Simulation summary

DFT (PBEsol) predicts that halite (NaCl) (6 GPa) (remark: doubtful; without LO-TO splitting) has a highest optical phonon frequency at Γ of 242 cm^-1. Experiment gives NaCl (Fm-3m) a highest zone-centre phonon of 164 cm⁻¹ (film, far-infrared transmission).

DFT-LDA predicts that rhombohedral AlNi (space group R-3m) has a N(E) within ~0.2 eV of E_F of 0.369 states/eV per atom and a ⟨v_F⟩ of 6.712 10⁵ m/s.

DFT (PBEsol) gives CsCl-type CsI a bulk modulus B of 13 GPa. When it is measured, the bulk modulus is 11.9 GPa (CsCl structure, from equation-of-state fit, high-pressure X-ray diffraction).

PET-OMAD-S (machine-learned potential) gives rhombohedral MgZnO2 (space group R-3m) (uniaxial [1-100] strain of +1.6%) a strain energy of 1.827 meV atom⁻¹ and an applied uniaxial stress (σ > 0 for tension) of 3.712 GPa.

PBE0@PBE gives 3C-SiC (space group F-43m) (10 GPa) a theoretical E_g of 2.9 eV. Measurements on SiC (3C, F-43m) at ambient pressure find a band gap of 2.4 eV (300 K).

TPSS gives cubic Mo3Ge (space group Pm-3n) (fixed V3Ge cell) (remark: doubtful) a N(E) within ~0.2 eV of E_F of 0.354 states/eV per atom.

DFT (PBEsol) predicts that antifluorite Li2Se (space group Fm-3m) (-2% biaxial strain in the (111) plane) has a lowest ω_opt(Γ) (< 0 if imaginary) of 288.5 cm^-1, an average lattice thermal conductivity at room temperature of 12.98 W/(m·K), a 300 K lattice thermal conductivity (LTC) transverse to the c axis of 13.15 W/(m·K), a lattice thermal conductivity in the c direction at room temperature of 12.63 W/(m·K) and a Tr(κ_L)/3 at room temperature with zero isotopic mass variance of 14.37 W/(m·K).

PET-MAD-S 1.6 (machine-learned potential) predicts that trigonal TiSiC2 (space group P3m1) (remark: doubtful) has an average lattice thermal conductivity at room temperature of 112.0 W/(m·K), a 300 K lattice thermal conductivity (LTC) transverse to the c axis of 118.8 W/(m·K), a lattice thermal conductivity in the c direction at room temperature of 98.24 W/(m·K) and a Tr(κ_L)/3 at room temperature with zero isotopic mass variance of 122.0 W/(m·K).